Within r2SCAN+rVV10, Li2CuAs (Cmcm) is found to have a V/N of 16 Å3/atom. BaO (baria) (#129) was studied in DFT (r2SCAN), where its V/N equals 20 Å3/atom. Within DFT (r2SCAN), Ti6In2H (P-3m1) is found to have a V/N of 16 Å3/atom. ScTaRh2 (#225) was studied in DFT (r2SCAN), where its V/N equals 16 Å3/atom. Within r2SCANh, La3Ga (#221) is found to have a V/N of 30 Å3/atom. Within DFT (r2SCAN), Li2PtGa (#131) (non-spin-polarized) is found to have a V/N of 14 Å3/atom. Experiment gives Li2PtGa (F-43m) a volume of 13.97 Å³/atom (diffraction). CrP2 (chromium diphosphide) (#58) (non-spin-polarized) was studied in DFT (r2SCAN), where its V/N equals 14 Å3/atom. RbNaZnTe2 (#12) was studied in r2SCAN+rVV10, where its V/N equals 37 Å3/atom.